Simulation summary

Formula, Symmetry, Case, Functional, Remark, Result, experiment
orthorhombic K2AuAs, Cmcm, -, HSE, -, volume 30.1 Å³ per atom, -
monoclinic Li2HgSiS3Se, Cm, -, r²SCAN, doubtful, hole mass (harmonic mean over directions) 1.410 m_e, -
monoclinic Ba3Sr5Si16, Pm, -, DD-RSH-CAM, -, computed band gap 1.29 eV, -
rhombohedral BiFeO3, R3c, -2% biaxial strain in the (0001) plane, HSE, -, "computed smallest direct gap 3.650 eV; largest spin moment on one atom 4.049 μB; energy relative to the unstrained cell 10.28 meV/atom; mean in-plane stress, positive in tension -6.713 GPa", "BiFeO3 (R3c): ordered moment 3.9 μB (for Fe, give or take 0.2, including the spin that spreads onto neighbouring oxygen, at 5 K, by inelastic neutron scattering, on a single crystal)"
orthorhombic TaCu2, Immm, -, PET-OMAD-S (machine-learned potential), -, volume 13.5 Å³ per atom, -
trigonal RbK3Na2As2, P3m1, -3% uniaxial deformation along [11-20], vdW-DF-cx, -, "energy relative to the unstrained cell 2.840 meV/atom; uniaxial stress, positive in tension -0.942 GPa", -
cubic CaAgCu4, F-43m, -, r²SCAN, -, resistivity at 300 K 10.2 μΩ cm, -
Mo4Cu3Pt, Fmm2, -, GGA-PBEsol, -, density of states within about 0.2 eV of the Fermi level 0.694 states/eV per atom, -
monoclinic Na2HgSiS3Te, Cm, lattice fixed to that of Ag2HgSiS3Te, r²SCAN, -, computed smallest direct gap 1.456 eV, -
cubic V6CuAu, Pm-3, -, r²SCAN, doubtful, density of states within about 0.2 eV of the Fermi level 1.242 states/eV per atom, -
monoclinic BaNb2O6, C2/m, -, r²SCAN, -, density 4.929 g/cm³; mean distance to the nearest neighbour 1.959 Å; lattice constant a 9.912 Å; lattice constant b 3.909 Å; lattice constant c 7.852 Å; β of the conventional cell 111.9 °, BaNb2O6 (orthorhombic): density 5.44 g/cm³ (298 K)
tetragonal AgCu2Al, P4/mmm, -, BLYP, -, energy of formation -0.05 eV per atom, -
rhombohedral Mg2Cd2HgTe5, R3m, -2.4% biaxial strain parallel to (0001), HSEsol+SOC, -, volume 32.6 Å³ per atom, -
orthorhombic BaSrIr2Ge6, Amm2, -, rev-vdW-DF2, doubtful: it includes the strain energy of another functional's geometry, energy of formation -0.58 eV per atom, -
orthorhombic Sc3Pt2Al, Immm, -, vdW-DF3-opt1, -, density of states within about 0.2 eV of the Fermi level 0.644 states/eV per atom, -
trigonal Li2TiN2, P-3m1, +2.4% uniaxial deformation along [1-100], LDA+U, -, static permittivity 53.4, -
orthorhombic HgCd2Te3, Pmn21, -, HSE12s, -, computed band gap 0.95 eV, -
orthorhombic GeTe2, Pbcn, "+6.75% shear, axes [100] and [001]", r²SCAN, without LO-TO splitting, top optical phonon 163 cm⁻¹, -
tetragonal AgCuCdSiTe4, I-4, +2% biaxial strain parallel to (110), r²SCAN, without LO-TO splitting, top optical phonon 337 cm⁻¹, -
AgCu2PS4, Pmn21, +2.4% uniaxial strain along [010], BEEF-vdW, -, "energy relative to the unstrained cell 2.085 meV/atom; uniaxial stress, positive in tension 1.489 GPa", -
α-Li3BN2, -, under 15 GPa, HSE, -, computed band gap 4.97 eV, -
hexagonal RbBeP, P63/mmc, -, DFT-LDA, -, computed band gap 0.61 eV, -
tetragonal BiSeO, I4/mmm, -, PBEsol+D3, -, energy of formation -0.89 eV per atom, -
tetragonal BaHfN2, P4/nmm, -, mBEEF, -, energy of formation -1.57 eV per atom, -
hexagonal SrRh3Sn2, P6mm, -, HSE, -, energy of formation -0.75 eV per atom, -
tetragonal InPS4, I-4, -, GGA-PBEsol, -, volume 23.8 Å³ per atom, volume 23.87 Å³/atom (diffraction)
tetragonal MgAs2, I4122, -, PBEsol on HSE06 bands+SOC, -, electron mobility at 300 K (mean over directions) 836.7 cm²/(V s); electron mobility at 300 K (in the basal plane) 754.8 cm²/(V s); electron mobility at 300 K (along c) 1001 cm²/(V s); hole mobility at 300 K (mean over directions) 216.7 cm²/(V s); hole mobility at 300 K (in the basal plane) 159.8 cm²/(V s); hole mobility at 300 K (along c) 330.7 cm²/(V s), -
rhombohedral CdS, R3m, -, DFT-LDA, -, computed smallest direct gap 0.880 eV, CdS (P63mc): band gap 2.58 eV (at 1.3 K)
orthorhombic RbPtH2, Cmcm, -, r²SCAN, -, lowest optical phonon at the zone centre (negative if imaginary) 18.99 cm⁻¹, -
hexagonal Ta2NbN3, P-62c, -, HSE, -, lowest optical phonon at the zone centre (negative if imaginary) 157.4 cm⁻¹, -
Ta2Au2In, I4/mmm, -, GGA-PBEsol, -, "density of states within about 0.2 eV of the Fermi level 0.859 states/eV per atom; Drude plasma energy (mean over directions) 5.319 eV; Drude plasma energy (in the basal plane) 5.800 eV; Drude plasma energy (along c) 4.195 eV; resistivity times mean free path, ρλ (mean over directions) 8.921 10⁻¹⁶ Ω m²; resistivity times mean free path, ρλ (in the basal plane) 7.623 10⁻¹⁶ Ω m²", -
monoclinic AsS2, C2/m, -, HSE06+D3(BJ), without LO-TO splitting, top optical phonon 517 cm⁻¹, -